At the an optimally tuned hybrid level, (CH8N5)(C4N5) (P21) shows a calculated band-gap energy of 6.76 eV.

At the r2SCANh level, AgCu2SbS4 (Pmn21) shows a calculated band-gap energy of 0.76 eV.

At the HSE06 hybrid DFT level, rhombohedral yttrium gallium sulfide (Y₃GaS₆) (R3) shows a calculated band-gap energy of 2.55 eV. Experimentally, Y3GaS6 (Cmc21) has a band gap of 2.88 eV (powder, optical absorption edge).

According to TASK, trigonal calcium iridium phosphide (CaIr₂P₂) (P3₂21) has a calculated band-gap energy of 0.51 eV.